Ti2Si in P-62m / PBEsol / calculated band-gap energy: 0.0 eV
CdP2 in Pna21, orthorhombic, under uniaxial strain of -1.5% in the [010] direction / evGW0@r2SCAN / calculated smallest direct gap: 2.555 eV [measured: unstrained CdP2 (P43212): band gap = 2.06 eV (single crystal, 300 K)]
RbN3 in R-3m, rhombohedral / PBEsol / incompressibility: 16 GPa [measured: RbN3 (I4/mcm): bulk modulus = 24 GPa]
GaAl3N4 in C2/m, -1% biaxial strain in the (001) plane / PBEsol / calculated smallest direct gap: 3.671 eV [measured: Al0.75Ga0.25N (alloy, wurtzite, P63mc): band gap = 5.25 eV (film, 300 K, deep-UV photoluminescence)]
CdMg4S2Te3 in Cm, monoclinic / PET-OMAD-S+D3(BJ) (machine-learned potential) / formation enthalpy: -0.9 eV atom⁻¹
ScAsS3 in R3c / PET-OMat-S (machine-learned potential) / stiffness matrix element C44: 19.38 GPa / ν (Hill average): 0.193 / polycrystalline longitudinal sound velocity: 3.871 km s⁻¹ / transverse sound velocity vt of the polycrystalline aggregate: 2.387 km s⁻¹ / elastic-constant Debye temperature TD: 271.9 K
TiSnO4 in I-4m2, +3% biaxial strain in the (001) plane / HSE06+BSE / binding energy of the first direct exciton: 0.715 eV / energy of the first bright exciton: 3.429 eV / index of refraction at 589 nm (excitons included): 2.315
V2MoFe in Fm-3m, cubic / HSE06 / ν (Hill average): 0.274 / polycrystalline longitudinal sound velocity: 7.171 km s⁻¹ / transverse sound velocity vt of the polycrystalline aggregate: 4.004 km s⁻¹ / elastic-constant Debye temperature TD: 568.5 K
Tl2TiBr6 in C2/m, monoclinic / PBEsol / CBM effective mass: 1.53 m_0
Pb3Mg2S5 in R-3m, rhombohedral / PET-OMAD-S (machine-learned potential) / incompressibility: 62 GPa
ordered In0.8Ga0.2N in Imm2, orthorhombic / PBEsol / Hill shear modulus: 59.80 GPa / Hill Young's modulus EH: 157.4 GPa / ν (Hill average): 0.317 / calculated Vickers hardness (empirical relation): 9.029 GPa / polycrystalline longitudinal sound velocity: 5.716 km s⁻¹ / transverse sound velocity vt of the polycrystalline aggregate: 2.962 km s⁻¹
KNaMg2As2 in P4mm / r2SCAN / lowest zone-center optical phonon frequency (negative if imaginary): 84.37 cm^-1 / direction-averaged optical dielectric constant: 6.357 / orientationally averaged refractive index in the long-wavelength limit: 2.521